cesium beryllium fluoride CsBeF3 (space group P212121), (001) slab, 12.9 Å thick film; TASK; valence band maximum below the vacuum level: 7.52 eV
sodium aluminum selenide NaAlSe2 (space group I-42d), (110) slab, 4.7 Å thick film; HSE06; average nearest-neighbor distance: 2.518 Å; slab thickness between the outermost nuclei: 2.697 Å; minimum distance between any two atoms: 2.417 Å
VRbOBr4 (space group C2), neutral H_i center, supercell size: 28 atoms; r2SCAN+D3(BJ) (remark: doubtful: differences from other cells or methods may come from unequal k-meshes, smearings or other settings); highest spin magnetic moment among all atomic sites: 0.834 μ_B
Sc3GeTe2 (space group C2/c), (010) slab, 12.0 Å thick film; r2SCAN; DOS within ~0.2 eV of EF: 0.630 states/eV per atom
Mg2Sr2SiGe (space group P4mm), neutral V_Mg center, supercell size: 24 atoms; r2SCAN; mean radial shift ⟨Δr⟩ of the defect's first neighbours (negative if inward): 0.056 Å; largest displacement magnitude among host-lattice atoms: 0.123 Å
Cr4GeSe8 (space group F-43m), neutral Se_Cr center, vs. pure elements, 26 atoms/cell; r2SCAN+rVV10 (remark: doubtful: it includes the strain energy of another functional's geometry); E_f: 2.74 eV
barium yttrium palladium antimonide Ba2YPd3Sb4 (space group C222); HSE03; DOS within ~0.4 eV of EF: 0.329 states/eV per atom
CdAs2 (space group P21/c), (001) surface, 12.3 Å film; HSE06; CBM depth below vacuum: 4.66 eV
BaSn2Te3 (space group P-1); LDA (remark: doubtful); hole conductivity effective mass (directional harmonic mean): 0.162 m_e
yttrium scandium aluminum nitride Y2Sc3AlN6 (space group Pm), C_N center (site 1 of 6), 1-in-12 replacement; r2SCAN; lattice parameter a: 5.638 Å; b-axis length: 3.250 Å; lattice constant c: 7.923 Å; mean distance between the dopant and its 6 nearest neighbours: 2.270 Å; change in average atomic volume: 1.065 %
intermetallic Ca4Pd2Au (space group R-3m); PBEsol; formation energy per atom: -0.59 eV per atom
VBaAs2O8 (space group C2/m); r2SCAN; highest spin magnetic moment among all atomic sites: 0.857 μ_B
intermetallic AgCuZn2 (space group I-4m2), (100) slab, 7.4 Å thick film; PBEsol (remark: doubtful); E_vac − EF: 4.36 eV
intermetallic Pt2AuAg3 (space group P-3m1), (0001) slab, 21.2 Å thick film; r2SCAN+D3(BJ); γ_surf: 1.49 J/m^2
Li2TeCl6 (space group P-31m), two-dimensional structure, 3-layer-thick film; HISS+SOC; average electron effective mass: 1.30 m_e
intermetallic W2Mo3 (space group I4/mmm), (110) slab, 6.7 Å thick film; PET-OMat-S (machine-learned potential); γ_surf: 3.00 J/m^2
intermetallic YRu2 (space group P63/mmc), (10-10) slab, 9.0 Å thick film; r2SCAN; average nearest-neighbor distance: 2.643 Å; slab thickness between the outermost nuclei: 7.763 Å; minimum distance between any two atoms: 2.404 Å
HgZnS2, (110) film, about 8 Å thick (on the ordered crystal's own axes), with Te for the outermost S; HSE06; CBM depth below vacuum: 3.54 eV
Sr2SnO4 (strontium orthostannate) (space group Cmce), Ca_Sr center, 1-in-8 replacement; HSE12; calculated maximum gap around the Fermi energy: 5.113 eV; calculated electronic gap between occupied and empty levels: 5.113 eV [experimental value: undoped Sr2SnO4 (Cmce): optical gap 4.6 eV (roughly, at an unstated temperature, by optical absorption)]
intermetallic Rh3Al (space group P4/mbm); SOGGA; DOS within ~0.4 eV of EF: 0.883 states/eV per atom
tantalum aluminum carbide Ta2AlC (space group R3m); PBEsol; DOS within ~0.4 eV of EF: 0.309 states/eV per atom
Ru2OsFeK4O12 (space group R3m); PBEsol (remark: doubtful); formation energy per atom: -1.34 eV per atom
Ga5N2P2Sb (space group Cm); PBEsol; DOS within ~0.4 eV of EF: 0.168 states/eV per atom
intermetallic IrPt (space group P4/nmm), (100) slab, 8.2 Å thick film; vdW-DF3-opt2; DOS within ~0.2 eV of EF: 1.535 states/eV per atom
Ba3Ge4 (space group Cmmm), neutral Ba vacancy (site 2 of 5), 28-atom cell, Ba-rich; LDA (remark: doubtful: it includes the strain energy of another functional's geometry); E_f: 3.31 eV
ScZr2Al (space group P4/mmm), Hf substituting for Zr, 25% Hf; rev-vdW-DF2; DOS within ~0.4 eV of EF: 0.956 states/eV per atom
intermetallic SrRhAuGa2 (space group P4/nmm), neutral Ga_Sr center, supercell size: 30 atoms; r2SCAN; mean radial shift ⟨Δr⟩ of the defect's first neighbours (negative if inward): -0.009 Å; largest displacement magnitude among host-lattice atoms: 0.178 Å
SnGeSi2O8 (space group Pm); r2SCAN; calculated maximum gap around the Fermi energy: 3.151 eV; calculated electronic gap between occupied and empty levels: 3.151 eV
damiaoite (In2Pt), Si_In center, 1-in-16 replacement; r2SCAN; ΔE_sub: 0.57 eV
SmRuGe (space group P4/nmm); PBEsol+DMFT; long-time d-shell moment in the paramagnet (maximum over sites): 0.064 μ_B; highest instantaneous on-site magnetic moment of the d electrons: 1.468 μ_B; quasiparticle mass enhancement: 1.056
Cu2TeCl6 (space group R-3), two-dimensional structure, 2-layer-thick film; LDA; valence band maximum below the vacuum level: 6.25 eV
intermetallic Mg2Sc3Pd4 (space group P-3m1), (10-10) slab, 7.9 Å thick film; r2SCAN; calculated bandgap: 0.00 eV